Formula; Space group; Case; Method; Computed band gap [eV]; experiment
NbRhGe; F4̄3m; +1.5% uniaxial strain along [110], other dimensions held; revM11; 5.8; -
Ga₄NPAs₂; I4̄; -; PBEsol; 0.4; -
AsSe₂; P2₁; -; HSE06+D3(BJ); 1.4; -
TaZnGaSi; I4̄m2; -; HSE06; 0.0; -
ScPd₂Zn; P4/mmm; -; HSE06; 0.0; -
MgBe₂SeS₂; Cc; +2.4% uniaxial strain along [001], other dimensions held; LDA; 2.8; -
β-tin; -; -2.4% uniaxial strain along [100]; HSE06; 0.0; unstrained Sn (I41/amd): band gap = 0 eV (a metal, no gap)
Na₂SrSnS₄; I4̄2m; -; QSGW; 4.2; Na2SrSnS4 (R3c): band gap = 3.12 eV (powder, optical absorption edge)